According to DFT-PBEsol, SnSiO4 (space group P321) has an enthalpy of formation of -2.1 eV/atom.
At the PET-OMat-S (machine-learned potential) level, orthorhombic Co6 Ir1 Ni5 (space group Cmmm, no. 65) shows an enthalpy of formation of 0.0 eV/atom.
According to SCAN, B5PAs4 (space group R3m) has an enthalpy of formation of -0.2 eV/atom.
According to DFT (LDA), orthorhombic Ba1 Ga4 O7 (space group Pmn2_1, no. 31) (remark: doubtful: it includes the strain energy of another functional's geometry) has an enthalpy of formation of -2.2 eV/atom.
At the SevenNet-0 (machine-learned potential) level, monoclinic Ag3 O4 Sb1 (space group C2/c, no. 15) shows an enthalpy of formation of -0.6 eV/atom.
According to PET-OMAD-S (machine-learned potential), tetragonal Ba1 Bi1 P1 Ru2 (space group I4mm, no. 107) has an enthalpy of formation of -0.5 eV/atom.
According to DFT (LDA), NiSe2 (space group Pbca) (remark: doubtful: it includes the strain energy of another functional's geometry) has an enthalpy of formation of -0.2 eV/atom. As measured, NiSe2 (Pa-3) has a formation enthalpy of -109 kJ/mol (give or take 0.044, at 298 K).
According to DFT-HSE06, monoclinic Mo1 Pt2 Sn1 Te8 (space group P2/m, no. 10) (remark: doubtful: it includes the strain energy of another functional's geometry) has an enthalpy of formation of -0.2 eV/atom.
According to DFT-HSE06, orthorhombic Ag1 Co1 Cu1 Ni1 (space group Pmm2, no. 25) has an enthalpy of formation of 0.1 eV/atom.
According to DFT-r2SCAN, tetragonal Al1 Cu3 Pt4 (space group I4/mmm, no. 139) has an enthalpy of formation of -0.5 eV/atom.
According to SCAN+rVV10, tetragonal Hf1 Se4 Sr2 (space group I4/mmm, no. 139) (remark: doubtful: it includes the strain energy of another functional's geometry) has an enthalpy of formation of -1.8 eV/atom.
According to r2SCAN+rVV10, Tl2CrFCl3 (space group Immm) (remark: doubtful: it includes the strain energy of another functional's geometry) has an enthalpy of formation of -1.6 eV/atom.